First-principles data

[GGA-PBEsol] tetragonal scheelite bismuth orthovanadate(001) surface, 11.6 Å thick layer: electron affinity = 5.1 eV
[GGA-PBE] hexagonal cadmium(II) sulfide(10-10) surface, 14.6 Å thick layer: electron affinity = 4.6 eV [expt.: CdS (P63mc): electron affinity = 4.8 eV (single crystal, photoemission)]
[GGA-PBE] Zn4S2SeTe(010) surface in Cm, 10.1 Å thick layer: electron affinity = 3.8 eV
[GGA-PBE] KLi2PS4 in I-42m, (100) surface, 6.5 Å film: electron affinity = 2.9 eV
[GGA-PBE] In6Ga2Se5S3, sheet: electron affinity = 4.5 eV
[MS2] β-GaSe in P63/mmc, sheet, 2 layers: electron affinity = 3.7 eV [expt.: GaSe (phase not stated): electron affinity = 3.35 eV]
[optB86b-vdW] Ge2SeS, isolated sheet: electron affinity = 3.4 eV
[RPBE+D3] Zn3SeTe2 in P3m1, (11-20) surface, 8.5 Å film: electron affinity = 3.4 eV
[GGA-PBE] rock-salt lithium chloride(001) surface, 12.9 Å thick layer: electron affinity = 1.2 eV
[r²SCAN+D4] Si3C(11-20) surface in P3m1, 3.4 Å thick layer: electron affinity = 4.5 eV
[GGA-PBEsol] In2Al3P4As in R3m, (11-20) surface, 8.0 Å film: electron affinity = 4.2 eV
[GGA-PBEsol] GaAlN2(110) surface in P4/mmm, 4.1 Å thick layer: electron affinity = 3.3 eV
[HSE06@PBE] Na2Zn2S3(010) surface in P21/c, 10.6 Å thick layer: electron affinity = 2.3 eV
[PBE+D3(BJ)] SnPtS2Se2 in P2/m, isolated sheet, 2 layers thick: electron affinity = 4.7 eV
[r²SCAN+D4] In2SeS in R3m, isolated sheet, 4 layers thick (remark: doubtful): electron affinity = 4.9 eV
[r²SCAN] SiGe(10-10) surface in R-3m, H-terminated 3.4 Å slab: electron affinity = 2.9 eV
[GGA-PBEsol] tantalum(V) oxide(010) surface in Pmmn, 6.6 Å thick layer: electron affinity = 3.9 eV [expt.: Ta2O5 (phase not stated): electron affinity = 3.3 eV]
[PBEsol+D3] InAlN2 in R3m, (11-20) surface, 8.3 Å film: electron affinity = 4.3 eV
[GGA-PBEsol] yttrium orthoscandate(11-20) surface in P3m1, 3.5 Å thick layer: electron affinity = 1.9 eV
[DFT-LDA] Janus PtSSe in P3m1, sheet, 2 layers (remark: doubtful): electron affinity = 5.6 eV
[r²SCAN] GeSc2SeTe3(100) surface in Imm2, 5.8 Å thick layer: electron affinity = 4.0 eV
[PW91] Ge4Si3C in P3m1, (11-20) surface, 9.5 Å film: electron affinity = 4.4 eV
[HSE] Na2ReI4Br2, isolated sheet: electron affinity = 4.6 eV
[DFT-LDA] In2Al2PAs3 in Cm, (010) surface, 10.2 Å film: electron affinity = 4.5 eV